Computed values

optB88-vdW gives Li2AuSi [F-43m, #216] (lattice fixed to that of Li2AuGe) a calculated band gap E_g of 0.0 eV.

HSE06 predicts that Ba4Hg2BiAsSb2 [Pm, #6] has a calculated band gap E_g of 0.4 eV.

AM05 predicts that In4AlAs2Bi3 [Imm2, #44] has a calculated band gap E_g of 0.0 eV.

HSE06 predicts that ZrMo2O8 [Pmn21, #31] ((001) in-plane biaxial strain of +1.6%, no out-of-plane cell relaxation) has a calculated band gap E_g of 4.7 eV.

HSE12s predicts that NiCo2In3 [P4/mmm, #123] has a calculated band gap E_g of 0.0 eV.

TPSSh predicts that Cd2Cl3Br [Pmm2] has a calculated band gap E_g of 3.6 eV.

HSE06 gives InAl2BP4 [R3m] (on the lattice of InAl2BAs4) a calculated band gap E_g of 0.8 eV.

LDA gives BaCa2PAs [P4mm, #99] a calculated band gap E_g of 1.6 eV.

ωB97X predicts that MgCd2Hg2O5 [P1, #1] has a calculated band gap E_g of 5.3 eV.

DSH gives YScIn2N4 [P2/m] a calculated band gap E_g of 2.8 eV.

HSE06 predicts that MgCd4SeTe4 [Imm2, #44] has a calculated band gap E_g of 1.7 eV.

PBEsol+SOC gives MnSi2 [P6422, #181] a calculated band gap E_g of 0.0 eV.

PBEsol predicts that Zr2PtPdGe2 [P-6m2] has a calculated band gap E_g of 0.0 eV.

HSE06+D3 predicts that SiCl4 [I-42m] has a calculated band gap E_g of 7.2 eV.

HSE06 gives Mg2ZnO3 [Immm, #71] (under an applied pressure of 4 GPa) a calculated band gap E_g of 4.9 eV.

HSE06 gives Ti4TaV3Mn2 [Amm2, #38] (uniaxial strain ε = +2% along [100]) a calculated band gap E_g of 0.0 eV.

LDA gives AgBa2Br5 [C2/c, #15] (lattice fixed to that of AgPb2Br5) a calculated band gap E_g of 2.2 eV.

rVV10 predicts that 1T-TiTe2 [P-3m1] (+4.5% shear strain between [1-100] and [11-20]) has a calculated band gap E_g of 0.0 eV. As measured, unstrained TiTe2 (P-3m1) has a band gap of 0 eV (metallic, no gap).

HSE06 predicts that KRbI2BrCl [P1, #1] has a calculated band gap E_g of 3.0 eV.

rev-vdW-DF2 predicts that ordered Hf0.75Zr0.25 [Pm-3m, #221] has a calculated band gap E_g of 0.0 eV.

optB86b-vdW gives Ag5In [P-6m2] a calculated band gap E_g of 0.0 eV.

HSE06 gives Ba2SiGeO6 [P21, #4] a calculated band gap E_g of 5.8 eV.

AM05 predicts that FeRh2In [P4/mmm, #123] (uniaxial strain ε = -1.5% along [100]) has a calculated band gap E_g of 0.0 eV.

HSE06 gives ScSbO4 [Cmmm, #65] ((010)-plane biaxial strain: -1%) a calculated band gap E_g of 3.6 eV.